YMn2Al2C in P4/mmm, tetragonal, neutral manganese antisite on the aluminum site, supercell of 24 atoms by DFT-r2SCAN → average nearest-neighbor outward relaxation at the defect site 0.015 Å, maximum host-atom displacement 0.024 Å
Ge5Sb3 in Pm-3m, cubic by DFT (LDA) (remark: doubtful: the cell and its end members may not have kept one structure) → alloy formation energy referenced to the R-3m phases of antimony and germanium 34.71 meV/atom
La5CoAu2(010) slab in Pbam, orthorhombic, 18.6 Å thick film by DFT-PBEsol → γ_surf 0.9 J/m²
Ta6C5 in C2/m, monoclinic by DFT-r2SCAN → calculated band gap E_g 0.0 eV
Pb2SnS3(001) slab in Pmmn, orthorhombic, 11.8 Å thick film by HSEsol → electron affinity χ 3.1 eV
La2Ag3CuAl4 in C222, Ba substituting for La, 1 in 6 by DFT-r2SCAN → electronic density of states near the Fermi level (within about 0.4 eV) 0.566 states/eV per atom
Cu5Ge in C2/m, monoclinic by DFT-PBEsol → electronic density of states near the Fermi level (within about 0.2 eV) 0.300 states/eV per atom, G_Hill 45.25 GPa, E_VRH 123.8 GPa, Poisson's ratio (Hill) 0.368, speed of sound (longitudinal, polycrystalline) 4.876 km s⁻¹, polycrystalline shear wave velocity 2.231 km s⁻¹
Zr3Fe2Ir in P4/mmm, tetragonal by DFT (LDA) → electronic density of states near the Fermi level (within about 0.2 eV) 0.664 states/eV per atom, degree of spin polarisation around E_F 46.85 %, max. atomic spin moment m_s 0.751 Bohr magnetons
Cd4ZnS5 in I-4, tetragonal by DFT-PBEsol → C13 56.80 GPa, C33 79.99 GPa, C44 29.34 GPa, Poisson's ratio (Hill) 0.359
NaCoF3(100) slab in Pnma, orthorhombic, 11.2 Å thick film by HISS (remark: not the ground state) → calculated band gap E_g 6.1 eV
Bi2O2Te in I4/mmm, tetragonal, indium replacing bismuth, substitution level 1/10 by DFT-HSE06 → ΔE_sub -0.2 eV
infinite-layer CaCuO2, rhodium replacing copper, substitution level 1/8 by DFT-PBEsol → electronic density of states near the Fermi level (within about 0.4 eV) 0.303 states/eV per atom, degree of spin polarisation around E_F -27.99 %, net spin magnetisation per cell 1.894 Bohr magnetons, max. atomic spin moment m_s 0.786 Bohr magnetons
Ti2MoAu in Fm-3m, cubic, neutral vacancy on the gold sublattice, supercell of 32 atoms by DFT-PBEsol → electronic density of states near the Fermi level (within about 0.4 eV) 0.796 states/eV per atom
Ag4SiGeS6 in Cm, monoclinic by GW (G0W0@HSE06) → median energy of optical excitations 6.941 eV
In8Ga in I4/mmm by DFT-r2SCAN → density 7.165 g/cm³, mean nearest-neighbor separation 3.149 Å, a 9.599 Å, lattice parameter c 4.972 Å, average nearest-neighbor distance around In (CN = 12) 3.312 Å
HfPd5Al in P4/mmm, Ti substituting for Hf, 12.5% Ti by DFT-PBEsol → electronic density of states near the Fermi level (within about 0.4 eV) 0.218 states/eV per atom
Au7Cd2Ga2 in C2/m, monoclinic by DFT-PBEsol → volume 18 Å³/atom
Ga6AlAs7 in Imm2, orthorhombic by DFT-HSE06 → calculated widest gap in the density of states around E_F 1.542 eV, calculated energy gap between occupied and unoccupied states 1.542 eV
CoSnF6 in R-3, rhombohedral, iron replacing cobalt, substitution level 1/4 by r2SCAN+rVV10 → net spin magnetisation per cell 13 Bohr magnetons, max. atomic spin moment m_s 3.639 Bohr magnetons
BaSrAl2Nb2O10 in C2, monoclinic by ωB97X → calculated band gap E_g 9.8 eV
Mg3Gd(110) slab in Fm-3m, cubic, 5.1 Å thick film by PBEsol+U (remark: not the ground state) → electronic density of states near the Fermi level (within about 0.2 eV) 0.927 states/eV per atom, degree of spin polarisation around E_F 13.55 %, max. atomic spin moment m_s 7.032 Bohr magnetons
BiBr in P-1, triclinic by HSE06+D3(BJ) → calculated widest gap in the density of states around E_F 0.992 eV, calculated energy gap between occupied and unoccupied states 0.992 eV; vs lab value: BiBr (C2/m): band gap 0.26 eV (4.2 K, scanning tunnelling spectroscopy away from step edges)
U2PtC2 in I4/mmm, tetragonal, strontium replacing uranium, substitution level 1/10 by DFT-r2SCAN → electronic density of states near the Fermi level (within about 0.4 eV) 0.957 states/eV per atom, degree of spin polarisation around E_F 62.01 %, net spin magnetisation per cell 12.81 Bohr magnetons, max. atomic spin moment m_s 1.540 Bohr magnetons
Nb7WCo16 in P-43m, cubic by DFT-r2SCAN (remark: doubtful: the cell and its end members may not have kept one structure) → NbCo2–WCo2 mixing energy (Fd-3m endmembers as reference) 17.31 meV/atom